First-principles data

| crystal | space group | case | observed | method | remark | result |
|---|---|---|---|---|---|---|
| BiBr (bismuth monobromide) | C2/m, monoclinic | - | - | r²SCAN, of the electrons alone | - | birefringence Δn 0.597; refractive index 2.911 |
| BiI₂Cl | C2/m, monoclinic | - | - | r2SCAN meta-GGA | - | theoretical bandgap energy 2.2 eV |
| YIrP | I4₁md, tetragonal | - | - | PBEsol with the coupling to phonons | - | Sommerfeld coefficient 6.06 mJ/(mol K²) |
| SrAl₇P | I4mm, tetragonal | - | - | r2SCAN meta-GGA | - | total solar absorptance of a smooth, flat surface 25 %; −Re(ε)/Im(ε) at a wavelength of 532 nm 0.62; reflectance at 532 nm 71 %; visible light transmission (VLT) at 10 nm film thickness 10 %; reflectance contrast between polarisations at 532 nm 9 points |
| In₃AsTe₃ | R3m, rhombohedral | temperature: 300, bands: hse06, carriers: holes, doping: 19 | - | strained cells' stresses (r²SCAN+rVV10) | - | input longitudinal modulus for the AMSET calculation 57 GPa |
| BaSnH | P2₁/m, monoclinic | gap: G0W0, wavelength: 1064, thickness: 500 | - | derived from G₀W₀@r²SCAN | - | bandgap calculated with G0W0 0.50 eV |
| LuSeF | Cmcm, orthorhombic | - | - | DFT (PBE) | - | theoretical bandgap energy 2.6 eV |
| YTiGe | P4/nmm, tetragonal | - | volume 20.85 Å³/atom (diffraction) | a learned potential, at 300 K with vibrations, on a structure that the potential relaxed and DFT didn't | - | V(300 K) from an ML potential including phonons 20.93 Å3/atom |
| Sr₃NiC₆ | P6₃/m, hexagonal | temperature: 300 | - | Boltzmann equation in PET-OMat, on a structure that the potential relaxed and DFT didn't | - | average κL at 300 K (MLIP, BTE) 2.23 W m⁻¹ K⁻¹; largest eigenvalue of the κl tensor at 300 K (MLIP + BTE) 2.82 W m⁻¹ K⁻¹; Boltzmann-transport lattice thermal conductivity κl along the poorest-conducting direction at 300 K from a machine-learned force field 1.93 W m⁻¹ K⁻¹; ratio of maximum to minimum directional lattice thermal conductivity at 300 K from the Boltzmann transport equation with a machine learning interatomic potential 1.46; κL,avg (300 K, isotopically pure, BTE, MLIP) 2.24 W m⁻¹ K⁻¹; MLIP-BTE average phonon linewidth normalized by frequency at 300 K 7.6 % |
| SrBi₂O₆ | P3̄1m, trigonal | - | - | a calculation of effective masses (r²SCAN on HSE06's structure, without spin-orbit coupling) | - | mean hole effective mass mh* 5.38 m_e; DOS effective mass of electrons mde 0.43 m_e; electron effective mass in the lightest direction 0.39 m_e; m*e along the heaviest axis 0.56 m_e; CB to CB+1 separation ΔE at the CBM k-point 2.42 eV; density of states effective mass of holes mdh 8.53 m_e |
| RhCd2 | P4/mmm | - | - | r2SCAN meta-GGA | - | magnetic moment 0.0 μB/atom |
| Na₃BiS₄ | I4̄3m, cubic | - | - | r2SCAN meta-GGA | - | low-frequency dielectric constant 18 |
| ZrAgSn | P63mc | - | - | DFT (PBEsol) | - | room-temperature resistivity 62 micro-ohm cm |
| CsHf₂Se₃F₃ | P3̄, trigonal | - | - | r²SCAN, of the electrons alone, at long wavelengths | - | birefringence Δn 0.924; refractive index 2.372 |
| PtGaGe | F4̄3m, cubic | - | - | r²SCAN, for the best-conducting or the mean polarisation | - | lowest plasmon energy for the most conductive or the average polarisation 15.60 eV |
| K2Sn2O3 | I213 | - | - | r²SCAN+rVV10 | without LO-TO splitting | highest-frequency Γ mode without LO–TO splitting 661 cm-1 |